When tetragonal Sr₂HfSnO₆ [I4/m] is calculated with r2SCAN+rVV10, the electron effective mass is 0.39 m0.

We ran DFT-PBEsol on orthorhombic Pt₂GeSi [Pmc2₁] ((001) biaxial strain, ε = -0.75%) and found that its density of states N(E) averaged over approximately EF ± 0.2 eV is 0.253 states/eV per atom.

When rhombohedral GaAlAsSb [R3m] ((101̄0) biaxial strain, ε = +1%) is calculated with DFT-PBEsol, the ΔE vs. the undeformed cell is 1.859 meV per atom and the ⟨σ∥⟩ (tension positive) is 1.213 GPa.

When orthorhombic Ta₃WNbC₅ [Imm2] is calculated with WC (remark: doubtful: it includes the strain energy of another functional's geometry), the formation energy from the elements is -0.50 eV/atom.

We ran DFT-PBEsol on monoclinic Cd₇SSe₃Te₃ [Cm] and found that its formation energy from the elements is -0.37 eV/atom.

We ran PBE+D3(BJ) on perovskite CdSnO₃ and found that its ΔE (vs. R32 phase) is -25.86 meV per atom.

We ran PBEsol+D3(BJ) on cubic LaHg [Pm3̄m] (lattice fixed to that of LaZn) and found that its density of states N(E) averaged over approximately EF ± 0.2 eV is 1.077 states/eV per atom and its Fermi-surface average of vF is 4.870 10⁵ m/s.

When Ba2SnTiO6 [P4/mmm] (+3% uniaxial strain along [100]) is calculated with revPBE (remark: doubtful), the orientationally averaged effective hole mass (harmonic average) is 1.180 m0.

We ran DFT (LDA) on hexagonal K₃Cl₂I [P6̄m2] and found that its elastic stiffness constant C13 is 13.95 GPa, its elastic stiffness constant C33 is 42.09 GPa and its elastic stiffness constant C44 is 12.34 GPa.

We ran DFT-PBEsol on costibite CoSbS [Pmn21] (-3% biaxial strain in the (100) plane) and found that its V/N is 15.8 Å³/atom. In experiments on unstrained CoSbS (Pmn21), the volume is 17.15 Å³/atom (diffraction).

We ran DFT-PBE on orthorhombic WSi₃O₈ [Cmmm] and found that its V/N is 8.9 Å³/atom.

We ran DFT-PBEsol on AgCu2Sn [R-3m] (at 4.5 GPa) and found that its density of states N(E) averaged over approximately EF ± 0.2 eV is 0.221 states/eV per atom.